| compound | symmetry | system | lab value | method | remark | bulk modulus B0 [GPa] |
|---|---|---|---|---|---|---|
| NaZnHBr₂ | Pmmm, no. 47 | 5 GPa | - | DFT (PBE) | - | 55 |
| tungsten (W) | - | - | bulk modulus 311 GPa (bcc, single crystal, 300 K, adiabatic) | DFT (PBEsol) | - | 324 |
| ordered Ga₀.₆₂₅Sc₀.₃₇₅N | P3m1, no. 156 | - | - | DFT (PBE) | - | 152 |
| Ti₃VWC₅ | R3m, no. 160 | - | - | PET-OMat-S (machine-learned potential) | - | 269 |
| tin selenide (SnSe) | Fm3̄m, no. 225 | at the lattice parameters of CdSe | unstrained SnSe (alpha-SnSe, GeS type, orthorhombic Pnma): bulk modulus 31.1 GPa (synchrotron powder XRD in DAC) | PET-OMat-S (machine-learned potential) | - | 102 |
| AgInB₄C₄ | P2/m, no. 10 | - | - | PET-MAD-S 1.6 (machine-learned potential) | - | 139 |
| Y2ScInN4 | C2/m | - | - | PET-MAD-S 1.6 (machine-learned potential) | - | 168 |
| ordered Ge₀.₅Sn₀.₅O₂ | Cmmm, no. 65 | - | - | DFT (PBE) | - | 188 |
| InAlP2 | P-4m2 | - | - | DFT (PBE) | - | 71 |
| ordered Sc₀.₅Ga₀.₅N | P4/mmm, no. 123 | - | - | PET-OMat-S (machine-learned potential) | - | 191 |
| ordered PbGe₀.₅Sn₀.₅ | P4̄m2, no. 115 | - | - | MACE-MPA-0 (machine-learned potential) | - | 29 |
| SC16 gallium arsenide | - | - | GaAs (F-43m): bulk modulus 74.8 GPa | r2SCAN meta-GGA | - | 70 |
| antiperovskite Co₃ZnN | - | - | - | MACE-MPA-0 (machine-learned potential) | - | 219 |
| palladium (Pd) | - | - | bulk modulus 189 GPa (isothermal) | GFN1-xTB (tight binding) | - | 149 |
| Zn₃SSeTe | P3m1, no. 156 | - | - | DFT (PBE) | - | 54 |
| MnFeNi₂ | Pmmm, no. 47 | - | - | MEAM (force field) | doubtful: it relaxed to a cell whose proportions differ from the given one's by over 8% | 174 |
| Sc₄N₃F₃ | C2, no. 5 | - | - | SevenNet-0 (machine-learned potential) | - | 116 |
| Mg2Al5 | I4/mmm | - | - | SevenNet-l3i5 (machine-learned potential) | - | 57 |
| cubic lithium bismuthide | - | - | - | DFT-LDA | - | 34 |
| BaCd2Sb2 | P-3m1 | - | - | DFT (PBE) | - | 36 |
| MgIn₂SnO₆ | P6̄m2, no. 187 | - | - | MACE-MPA-0 (machine-learned potential) | - | 139 |
| In₃As₂Sb | Pm, no. 6 | - | - | DFT (PBE) | - | 44 |
| Mn₂PtPd₂Ni₃ | Pmm2, no. 25 | - | - | PET-OMat-S (machine-learned potential) | - | 154 |
| ordered Ga₄Sn₀.₅Ge₀.₅O₈ | P1̄, no. 2 | - | - | GFN1-xTB (tight binding) | - | 109 |